## ordered GaP0.5As0.5 (Cm), O_P center (site 1 of 2), biaxially strained by +2% in the (010) plane ({110} in cubic notation), 12.5% replaced by oxygen
DFT (PBEsol) results
calculated width of the largest electronic gap close to EF: 0.227 eV
calculated energy gap between occupied and unoccupied states: 0.000 eV
experiment: undoped GaP0.5As0.5 (alloy, F-43m): band gap = 2.0 eV (300 K)

## Au4Cu2Zn3 (C2/m)
PET-MAD-S 1.6 (machine-learned potential) results
formation energy: -0.15 eV atom⁻¹

## ZrS2Br2 (P-1), two-dimensional structure, 1 ML
r2SCAN+D3(BJ)-ATM results
cleaving energy: 0.18 J m⁻²

## MgTi2Mo (P4/mmm), (110) facet, thickness t = 11.4 Å
optPBE-vdW results
surface energy per unit area: 1.81 J m⁻²

## WMoSeTe3, sheet
revTPSS results
remark: doubtful
conduction band minimum below the vacuum level: 4.03 eV

## CaHf4Zn5 (P4/mmm), (101) facet, thickness t = 13.0 Å
hybrid DFT (HSE06) results
calculated bandgap: 0.00 eV

## Mg12RhIn3 (P4/mmm), Al_In center (site 2 of 2), with 8.33% aluminum
DFT (r2SCAN) results
lattice parameter a: 4.380 Å
lattice parameter c: 17.40 Å
⟨d⟩ from the doped site to its 12 NNs: 3.100 Å
ΔV/V (per-atom volumes): -0.402 %

## La6PdPt3Ge4 (C2)
PET-MAD-S 1.6 (machine-learned potential) results
aggregate shear-wave velocity VS: 1.623 km/s
θD from the mean sound velocity: 184.6 K